Computed values

| compound | symmetry | system | theory | remark | calculated band gap [eV] | experiment |
|---|---|---|---|---|---|---|
| W6MoSn | Pm-3 | on the lattice of Nb6MoSn | r2SCAN+SOC | - | 0.00 | - |
| F4LaLu3Se4 | Imm2, orthorhombic | on the lattice of LaLu3S4F4 | DD-PBE0+SOC | - | 2.52 | - |
| Cu2SnTe3 | Imm2, orthorhombic | - | HLE17 | - | 0.00 | - |
| CdK2S4Sn | I-42m, tetragonal | +1.5% biaxial strain in the (110) plane | r2SCAN+rVV10 | - | 2.59 | unstrained CdK2S4Sn (monoclinic): band gap = 2.2 eV |
| Be3HgS2Se2 | Pmm2, orthorhombic | - | GW (G0W0@r2SCAN) | - | 2.68 | - |
| B2O6SnTi | R-3, rhombohedral | - | HSE06 | - | 3.35 | - |
| La3NOS2 | C2/m, monoclinic | +0.75% shear strain between [100] and [010] | PBE0 | - | 3.65 | - |
| Hf2Ta3Pt | R-3m | - | PBEsol | - | 0.00 | - |
| Sb4Te4I3Cl | Cm | - | MGGAC | - | 1.15 | - |
| cassiterite (tin(IV) oxide) | - | +4.5% shear strain between [100] and [001] | DD-r2SCANH | - | 3.68 | unstrained SnO2 (rutile, P42/mnm): band gap = 3.8 eV (powder, UV-vis-NIR diffuse reflectance) |
| MgAgAs-type GePtTi | - | - | HSE06 | - | 1.64 | - |
| sodium monoxide (Na2O) | P42/mnm, tetragonal | - | ωB97X | - | 7.01 | - |
| Se4SnZn3 | I-42m, tetragonal | - | TASK | - | 1.49 | - |
| MgSe5Sn4 | R-3m, rhombohedral | +1% biaxial strain in the (0001) plane | HSE06 | - | 0.00 | - |
| Ga4HfSb4Sc2Zr | I4mm, tetragonal | - | r2SCAN-L | - | 0.00 | - |
| Cl2LiTl | Cmcm, orthorhombic | - | DD-r2SCANH | - | 5.42 | - |
| Hf3Pt2SSe9 | P3m1, trigonal | +1% uniaxial strain along [1-100], other dimensions held | HSE06 | - | 0.76 | - |
| GaAl2Sb3 | P3m1 | at 8 GPa | GW (G0W0@PBE) | - | 1.27 | - |
| Zr2AuAl3 | R-3m | - | HSE06 | - | 0.00 | - |
| Ag6In | C2/m | on the lattice of Ag6Al | HISS | - | 0.00 | - |
| Ag2FNaPo | P4/mmm, tetragonal | - | PBEsol | - | 0.00 | - |
| tellurium(IV) oxide (TeO2) | C2, monoclinic | - | HSE06 | doubtful: it relaxed to a cell whose proportions differ from the given one's by over 8% | 4.37 | TeO2 (amorphous): optical gap = 3.44 eV |
| MgOY3 | Pm-3m, cubic | on the lattice of MgLa3O | HSE06 | - | 0.00 | - |
| AsB5P3Sb | R3m, rhombohedral | +5.4% shear strain between [1-100] and [0001] | r2SCAN | - | 0.00 | - |
| ordered MgS0.5Se0.5 | P-4m2, tetragonal | - | QSGW | - | 5.14 | - |
| GeI6Sr2 | R-3m, rhombohedral | - | HSE06+D3(BJ) | - | 2.32 | - |
| ordered Mg0.8Zn0.2Se | I-4m2, tetragonal | - | mBJ | - | 3.62 | - |
| Ba2Bi2O5 | P21/c, monoclinic | - | vdW-DF3-opt1 | - | 1.83 | - |
| Hf3ZrGe4Sb4 | I4mm | at 3 GPa | HISS | - | 0.00 | - |
| Al4As4InP | R3m, rhombohedral | - | HSEsol | - | 1.43 | - |
| ordered Sc0.5In0.5N | Pmmn, orthorhombic | -3% uniaxial strain along [001], other dimensions held | OFR2 | - | 1.97 | - |
| Cu4Ti3 | I4/mmm, tetragonal | +0.5% uniaxial strain along [001] | HISS | - | 0.00 | - |